PBE0 run on InI3 (P21/c) finished: computed band gap = 3.64 eV; vs experiment: optical gap = 2.71 eV (from a Tauc plot for indirect transitions, at an unstated temperature, by diffuse reflectance, on a powder)
LDA run on Ca₄GeBr₄ (P-43m) finished: computed band gap = 0.34 eV
HSE06 run on SnSi₁₁ (P-4m2), +2% biaxial strain parallel to (001) finished: computed band gap = 0.70 eV
r2SCAN run on ordered Hf₀.₅Ti₀.₅C (C2/m), +3.6% biaxial strain parallel to (100) finished: computed band gap = 0.00 eV